Crystal  Space group  Case  Functional  Remark  Result  experiment
W<sub>3</sub>S<sub>2</sub>Se<sub>4</sub>  #156  on the lattice of Pt3S2Se4  rVV10  without LO-TO splitting  highest optical phonon frequency at Γ 290 1/cm  -
Sb<sub>4</sub>GaPAs<sub>4</sub>  #160  on the lattice of In4GaPAs4  BEEF-vdW  -  electronic density of states near the Fermi level (within about 0.2 eV) 0.465 states/eV per atom  -
RbKAuSb  #11  on the lattice of RbKAuAs  r2SCAN meta-GGA  -  frequency of the lowest Γ-point optical mode (negative values denote imaginary frequencies) 41.03 1/cm  -
Ti<sub>4</sub>AuAg  #123  -  r2SCAN meta-GGA  -  formation energy from the elements -0.2 eV per atom  -
MgC<sub>2</sub>  #136  -  BEEF-vdW  -  atomic volume 13 A^3/atom  -
TiPt2S2Se4  P3m1  -  r2SCAN+rVV10  -  electronic density of states near the Fermi level (within about 0.2 eV) 0.205 states/eV per atom  -
VWP2  Pmc21  -  PET-MAD-S 1.6 (machine-learned potential)  -  atomic volume 14 A^3/atom  -
CsLaSe2O8  P-3m1  -  BEEF-vdW  -  formation energy from the elements -1.6 eV per atom  -
IrCu  #221  -  DFT (PBEsol)  -  atomic volume 13 A^3/atom  -
La<sub>2</sub>Ni<sub>8</sub>SiGe  #71  -  DFT (PBEsol)  -  atomic volume 14 A^3/atom  -
Ti<sub>5</sub>Mo  #65  -  DFT (PBEsol)  -  formation energy from the elements 0.0 eV per atom  -
Sr2PtZn3  R-3m  -  DFT (PBEsol)  -  bulk modulus B<sub>0</sub> 63 GPa  -
A15 Ti<sub>3</sub>Pd  -  -  EAM (force field)  -  atomic volume 18 A^3/atom  -
CaSnSe<sub>2</sub>  #166  -  DFT (PBEsol)  -  bulk modulus B<sub>0</sub> 53 GPa  -
ZrMoSe<sub>3</sub>Te  #156  at 4 GPa  r2SCAN+rVV10  -  lattice parameter a 3.442 Å; unit cell dimension c 12.91 Å; volumetric mass density 6.915 g/cm³; mean distance to the closest neighbouring atom 2.628 Å  -
RuAsSe  #14  -  PET-MAD-S 1.6 (machine-learned potential)  without LO-TO splitting  highest optical phonon frequency at Γ 287 1/cm  -
Cs3GaF6  P-1  -  WC  doubtful: it includes the strain energy of another functional's geometry  formation energy from the elements -3.0 eV per atom  -
In<sub>4</sub>GaAsSb<sub>4</sub>  #44  -  PET-OMat-S (machine-learned potential)  -  atomic volume 34 A^3/atom  -
AgNa<sub>2</sub>YCl<sub>6</sub>  #146  -  TASK  -  effective mass of electrons 1.03 m_0  -
ScSbNi<sub>2</sub>O<sub>6</sub>  #146  -1% biaxial strain in the (11-20) plane  HSE06 hybrid DFT  not the ground state  computed E<sub>gap</sub> 4.3 eV  -
AgGaSe<sub>2</sub>  #115  -  WC  doubtful: it includes the strain energy of another functional's geometry  total-energy difference E − E_I-42d 32.30 meV atom⁻¹  -
W<sub>6</sub>IrNi  #200  -  MACE-MPA-0 (machine-learned potential)  -  formation energy from the elements 0.0 eV per atom  -
Zr3CuZn2  P4/mmm  -  MACE-MPA-0 (machine-learned potential)  -  bulk modulus B<sub>0</sub> 103 GPa  -
Na<sub>2</sub>Te  #129  -  SG4  -  atomic volume 29 A^3/atom  Na2Te (Fm-3m): volume = 32.42 Å³/atom (diffraction)